First-principles data

| Crystal | Space group | System | Functional | Remark | Result | experimental value |
|---|---|---|---|---|---|---|
| Mg-Mn-Sn compound MgMn6Sn6 | P6/mmm | FM | r2SCAN | - | electronic density of states near the Fermi level (within about 0.4 eV) 0.631 states/eV per atom; spin polarization near the Fermi level -42.55 %; maximum site-projected spin moment 3.600 μB | MgMn6Sn6 (P6/mmm): ordered moment 2.29 μB (single crystal, for Mn, 5 K, single-crystal neutron diffraction) |
| TaCl4 (tantalum chloride) | P4/mcc | - | PBEsol | doubtful | electronic density of states near the Fermi level (within about 0.4 eV) 0.078 states/eV per atom | - |
| Ca2Ir2O5 (calcium iridium oxide) | Pbam | - | PBEsol | - | electronic density of states near the Fermi level (within about 0.4 eV) 0.537 states/eV per atom; Voigt–Reuss–Hill shear modulus 65.68 GPa; E_VRH 175.7 GPa; Poisson's ratio (Voigt–Reuss–Hill average) 0.337; polycrystalline longitudinal elastic wave velocity v_l 5.526 km/s; speed of sound (shear waves, polycrystal) 2.738 km/s | - |
| Hf6NbC4N3 | R3m | -2% biaxial strain parallel to (11-20) | r2SCAN | - | electronic density of states near the Fermi level (within about 0.4 eV) 0.194 states/eV per atom; ΔE vs. the undeformed cell 17.50 meV atom⁻¹; mean in-plane stress σ_∥ (positive = tensile) -12.11 GPa | - |
| Ba2Fe4P3Br3 | Amm2 | +3% uniaxial strain along [100], other dimensions held | PBEsol | - | electronic density of states near the Fermi level (within about 0.4 eV) 0.658 states/eV per atom; spin polarization near the Fermi level -32.72 %; maximum site-projected spin moment 2.506 μB; axial stress under uniaxial loading (tensile positive) 2.453 GPa | - |
| Sn2Si5 | R3m | - | PBE | - | electronic density of states near the Fermi level (within about 0.4 eV) 0.124 states/eV per atom | - |
| SrMnCO2 | Pmmm | uniaxial [100] strain of +1% | PBEsol | - | electronic density of states near the Fermi level (within about 0.4 eV) 0.393 states/eV per atom; maximum site-projected spin moment 1.918 μB; ΔE vs. the undeformed cell 1.011 meV atom⁻¹; axial stress under uniaxial loading (tensile positive) 2.949 GPa | - |
| Cd2TeSe | P4mm | - | rVV10 | - | electronic density of states near the Fermi level (within about 0.4 eV) 0.204 states/eV per atom; maximum phonon frequency at Γ (simulation cell) 165.5 cm-1 | - |